First-principles data

BiInS3 [P21/m, #11], (010) in-plane biaxial strain of +1.6% / DD-RSH-CAM / theoretical band gap: 2.18 eV [observed: BiInS3 (Pnma): band gap = 1.3 eV (film, 500 nm, optical absorption)]
La2Co4ZnGe3 [P-4m2, #115] / r2SCAN meta-GGA / volume: 16.7 Å³ per atom
Nb2AlN [R-3m, #166] / DFT (PBEsol) / resistivity at 300 K: 77.2 μΩ cm
CdGaAlSeS2Te [P1, #1] / PET-OMat-S+D3(BJ) (machine-learned potential) / lowest optical phonon at the zone centre (negative if imaginary): 61.05 cm⁻¹
Mo3Rh2Co [P-6m2, #187], under 8 GPa / DFT (PBEsol) (remark: without LO-TO splitting) / highest zone-center phonon frequency: 260 cm⁻¹
AgPdO2 [Pmmm], on the lattice of AgCuO2 / r2SCAN meta-GGA / mean distance to the nearest neighbour: 2.016 Å
CaIr2SiSn [I4mm, #107] / PET-OMAD-S (machine-learned potential) / volume: 18.7 Å³ per atom
Mg2CdSc6Hg3 [Cmmm, #65] / MGGAC / theoretical band gap: 0.00 eV